Q: What does revTPSS give for In4PN3 in P-43m?
A: The volume is 18 Å³/atom.

Task: estimate the SevenNet-0 (machine-learned potential) result for FePtPdNi in Pmmm, orthorhombic (-1.2% biaxial strain in the (010) plane).
Answer: volume 13 Å³/atom

Q: What does DFT-PBEsol give for Al4PSb3 in Pmm2?
A: The volume is 27 Å³/atom.

Task: estimate the PET-OMat-S (machine-learned potential) result for Gd2Ru3Fe3Si4 in P2/m, monoclinic.
Answer: volume 15 Å³/atom

Q: What does PET-OMat-S (machine-learned potential) give for Re3B in Cmcm, orthorhombic (+1% uniaxial strain along [010])?
A: The volume is 13 Å³/atom.
Measurements on unstrained Re3B (Cmcm) find a volume of 12.21 Å³/atom (diffraction).

Q: What does PET-OMat-S (machine-learned potential) give for Co3NiSi4 in P21 (+4.5% biaxial strain in the (100) plane)?
A: The volume is 12 Å³/atom.

Q: What does DFT-PBE give for ordered PtSi0.25Ge0.75 in Pm, monoclinic?
A: The volume is 17 Å³/atom.

Task: estimate the SevenNet-l3i5 (machine-learned potential) result for rutile SnO2 in P42/mnm (+0.75% uniaxial strain along [100]).
Answer: volume 13 Å³/atom
Experimentally, unstrained SnO2 (P42/mnm) has a volume of 11.91 Å³/atom (diffraction).

Q: What does MACE-MPA-0 (machine-learned potential) give for SbP4TaO10 in Pc, monoclinic?
A: The volume is 15 Å³/atom.

Task: estimate the PET-OMAD-S (machine-learned potential) result for PdAu in R-3m, rhombohedral (-1.5% biaxial strain in the (10-10) plane).
Answer: volume 16 Å³/atom

Task: estimate the PET-MAD-S 1.6 (machine-learned potential) result for Y2AuCuSb4 in P-4m2, tetragonal (+3% biaxial strain in the (001) plane).
Answer: volume 24 Å³/atom

Q: What does PET-OMat-S (machine-learned potential) give for NbSi3CGe3 in R3m, rhombohedral?
A: The volume is 19 Å³/atom.

Q: What does DFT-PBEsol give for WMo2C3 in P-6m2, hexagonal (-1% uniaxial strain along [1-100])?
A: The volume is 10 Å³/atom.

Task: estimate the DFT-PBEsol result for ordered Hf0.25Zr0.25Ti0.5O2 in Pm, monoclinic.
Answer: volume 11 Å³/atom

Q: What does DFT-PBEsol give for NiFe in Pmmn, orthorhombic (+1% biaxial strain in the (001) plane)?
A: The volume is 11 Å³/atom.
In the lab, unstrained NiFe (P4/mmm) shows a volume of 11.49 Å³/atom (diffraction).

Q: What does MACE-MPA-0 (machine-learned potential) give for CoPd2NiGe4 in Pm, monoclinic?
A: The volume is 15 Å³/atom.

Q: What does DFT-PBEsol give for KPb2PF2 in P-6m2, hexagonal (at 2 GPa)?
A: The volume is 21 Å³/atom.

Q: What does PET-MAD-S 1.6 (machine-learned potential) give for K2TlIn in F-43m, cubic (-2.4% uniaxial strain along [110])?
A: The volume is 32 Å³/atom.

Q: What does DFT-PBEsol give for Be in P63/mmc?
A: The volume is 8 Å³/atom.
When it is measured, the volume is 8.11 Å³/atom (diffraction).

Task: estimate the DFT-PBE result for ordered HgS0.6Te0.4 in I-4m2, tetragonal.
Answer: volume 31 Å³/atom

Task: estimate the PBE+U result for MgCo3V4O12 in C2/m, monoclinic.
Answer: volume 10 Å³/atom

Q: What does DFT-r2SCAN give for TiCd in Pm-3m?
A: The volume is 19 Å³/atom.
When TiCd (P4/nmm) is measured, the volume is 18.88 Å³/atom (diffraction).

Q: What does DFT-PBEsol give for NiPd in P-3m1, trigonal?
A: The volume is 13 Å³/atom.

Q: What does rev-vdW-DF2 give for Si2CGe in P-6m2, hexagonal?
A: The volume is 21 Å³/atom.

Q: What does MACE-MPA-0 (machine-learned potential) give for MgRuO3 in C2/c, monoclinic?
A: The volume is 12 Å³/atom.

Task: estimate the PET-OMat-S (machine-learned potential) result for RuCoPdNi in Pmmm, orthorhombic (+3% biaxial strain in the (001) plane).
Answer: volume 13 Å³/atom

Task: estimate the DFT-PBEsol result for WO3 in Imma.
Answer: volume 14 Å³/atom
In experiments on WO3 (P21/c), the volume is 13.22 Å³/atom (diffraction).

Task: estimate the DFT-PBE result for Hf2Ti3CN4 in R3m, rhombohedral.
Answer: volume 11 Å³/atom

Q: What does PET-OMat-S+D3(BJ) (machine-learned potential) give for HfSn3S8 in R-3m, rhombohedral (-1.5% uniaxial strain along [1-100])?
A: The volume is 23 Å³/atom.

Task: estimate the DFT-PBE result for ordered GaTe0.5S0.5 in Ima2, orthorhombic (-1.5% biaxial strain in the (001) plane).
Answer: volume 26 Å³/atom

Task: estimate the SevenNet-0 (machine-learned potential) result for Mn3RhN in Pm-3m, cubic.
Answer: volume 12 Å³/atom

Q: What does SevenNet-0 (machine-learned potential) give for cubic perovskite potassium niobium oxide?
A: The volume is 13 Å³/atom.
As measured, KNbO3 (P4mm) has a volume of 12.98 Å³/atom (diffraction).